- GeHf2N4 (P21/m): HSE calculated electronic band gap 2.52 eV
- tetragonal WO3 (P4/nmm), -2% biaxial strain in the (001) plane: GGA-PBEsol (remark: doubtful) reciprocal of the direction-averaged inverse hole effective mass 1.580 m_0, strain energy 16.56 meV per atom
- Ru3PtNi3Ge4 (P3m1), -1.5% biaxial strain in the (0001) plane: GGA-PBEsol (0001) out-of-plane strain 1.813 %
- Sn2SSe3, two-dimensional crystal: GGA-PBEsol (remark: doubtful) electron affinity 5.35 eV
- Pb3Si3C4Ge2 (P3m1): LDA DOS within ~0.4 eV of E_F 0.184 states/eV per atom
- InGaO3 (R-3), at 8 GPa: GLLB-SC electron band mass 0.26 m_0
- CdAlGaTe4 (I-4): LAK (remark: doubtful: it includes the strain energy of another functional's geometry) heat of formation -0.51 eV/atom
- Cd2SSe (R-3m): GGA-PBEsol (remark: doubtful: it includes the strain energy of another functional's geometry) heat of formation -0.48 eV/atom
- AuCd3 (Pm-3m), -0.8% biaxial strain in the (001) plane: GGA-PBEsol mass density 11.61 g/cm^3, ⟨d_NN⟩ 2.981 Å, min. Cd–1NN distance 2.981 Å, distance from Cd to its farthest first-shell neighbor 3.010 Å, (001) out-of-plane strain 1.182 % [measured: unstrained AuCd3 (Cu3P type, P63cm): density = 10.88 g/cm³ (X-ray density, X-ray diffraction)]
- R8 Si (R-3): GGA-PBE length of lattice vector a 9.442 Å, c lattice constant 5.662 Å, mass density 2.561 g/cm^3, ⟨d_NN⟩ 2.367 Å, min. Si–1NN distance 2.363 Å, distance from Si to its farthest first-shell neighbor 2.424 Å [measured: Si (cubic, Fd-3m): density = 2.33 g/cm³ (298 K)]
- Sn2Si3 (Cm), +2% biaxial strain in the (001) plane, other dimensions held: GFN1-xTB (tight binding) strain energy 9.751 meV per atom, mean in-plane stress (negative in compression) 2.914 GPa
- WSTe (Cm), -2.4% uniaxial strain along [100], other dimensions held: LDA calculated electronic band gap 0.76 eV
- BaSrZr2O6 (P4/mmm), +1.2% biaxial strain in the (001) plane: PET-OMAD-S (machine-learned potential) strain energy 4.371 meV per atom, mean in-plane stress (negative in compression) 3.977 GPa
- InGa2As3 (P3m1): PET-OMat-S (machine-learned potential) incompressibility 54 GPa
- TiSiO4 (Cmmm): SevenNet-l3i5+D3(BJ) (machine-learned potential) G_Hill 136.2 GPa, aggregate Young's modulus Y (VRH) 342.2 GPa, Poisson's ratio (Voigt–Reuss–Hill average) 0.256, longitudinal sound velocity v_l (polycrystalline) 9.912 km s⁻¹, polycrystalline shear wave velocity 5.675 km s⁻¹, Debye temperature from elastic constants 897.1 K
- Pb2HfTiO6 (P4mm): GGA-PBEsol length of lattice vector a 5.630 Å, c lattice constant 4.188 Å, mass density 9.215 g/cm^3, ⟨d_NN⟩ 2.045 Å
- WCoAl10 (R-3): EAM (force field) (remark: without LO-TO splitting) ω_max(Γ) 300 cm-1
- Pd2In2Bi (P3m1): GGA-PBE mass density 9.640 g/cm^3, ⟨d_NN⟩ 2.813 Å, length of lattice vector a 4.661 Å, c lattice constant 11.93 Å, average Pd-site bond length (first coordination sphere) 2.930 Å
- BaPbTi2O6 (P4mm): r2SCAN0 calculated electronic band gap 4.25 eV
- W3Ta5 (Cmm2): EAM (force field) lowest q = 0 optical phonon frequency ν_opt (minus sign if imaginary) 32.70 cm-1
- VHfSi2 (Pmmm): GGA-PBE incompressibility 140 GPa
- SiO2 (Ima2): rSCAN mean atomic volume 17.9 Å3/atom [measured: SiO2 (P3221): volume = 12.55 Å³/atom (diffraction)]
- La2Al3In (Pmm2): r²SCAN DOS within ~0.2 eV of E_F 0.505 states/eV per atom
- wurtzite InAs (P63mc): TPSS calculated electronic band gap 0.00 eV [measured: InAs (wurtzite, P63mc): band gap = 0.44 eV (nanostructure, 300 K, polarized photocurrent spectroscopy)]